Simulation summary

Calculations on gallium replacing indium (Ga_In) in InAg₂Mg₈ (Imm2, #44) (substituted fraction x = 1/4) with LDA yield a DOS near EF (about ±0.4 eV) of 0.307 states/eV per atom. Calculations on GaInNb₆ (Pm3̄, #200) with MS-B86bl yield a DOS near EF (about ±0.4 eV) of 1.247 states/eV per atom and an E_mix (ref. Nb₃In and Nb₃Ga, both Pm3̄n) of 10.85 meV/atom. Calculations on cadmium replacing gold (Cd_Au) in Cu₄AuLa (F4̄3m, #216) (substituted fraction x = 1/4) with vdW-DF-C09 yield a DOS near EF (about ±0.4 eV) of 0.432 states/eV per atom. With SOGGA, we obtain for Hf substituting for Nb in NbCrN (P4/nmm) (1 in 8) a DOS near EF (about ±0.4 eV) of 0.383 states/eV per atom. Experimentally, Ba4Ru3O10 (Cmce) has an ordered moment of 1 μB (for Ru, neutron powder diffraction). Calculations on Ba4Ru3O10 (Cmce) with r2SCAN+D3(BJ) yield a DOS near EF (about ±0.4 eV) of 0.325 states/eV per atom, a spin polarization near the Fermi level of -54.37 % and a highest spin magnetic moment among all atomic sites of 1.071 Bohr magnetons. Calculations on CoNbTaSi₂ (Imm2, #44) with LDA yield a DOS near EF (about ±0.4 eV) of 0.582 states/eV per atom. With HSE06, we obtain for Pt substituting for Sc in Sc2C (P-3m1) (1 in 18) a DOS near EF (about ±0.4 eV) of 0.392 states/eV per atom. With HSE06, we obtain for gallium replacing germanium (Ga_Ge) in Lu₂MgGe₂ (P4/mbm, #127) (substituted fraction x = 1/12) a DOS near EF (about ±0.4 eV) of 0.245 states/eV per atom. With r2SCAN, we obtain for Mg6InAl (P4/mmm) a DOS near EF (about ±0.4 eV) of 0.395 states/eV per atom. With vdW-DF2, we obtain for Y substituting for La (site 2 of 2) in La6PSb5 (C2/m) (1 in 18) a DOS near EF (about ±0.4 eV) of 0.189 states/eV per atom. With PBEsol, we obtain for TiV (P4/nmm) a DOS near EF (about ±0.4 eV) of 1.567 states/eV per atom. Calculations on zinc replacing titanium (Zn_Ti) in 1T-titanium ditelluride (P3̄m1, #164) (substituted fraction x = 1/9) with HSE06+D3(BJ) yield a DOS near EF (about ±0.4 eV) of 0.296 states/eV per atom.